Calculated properties

r²SCAN+U predicts that Mn3WO6 in R-3, #148 has an average volume per atom of 11.9 Å³ per atom. As measured, it has a volume of 11.96 Å³/atom (diffraction).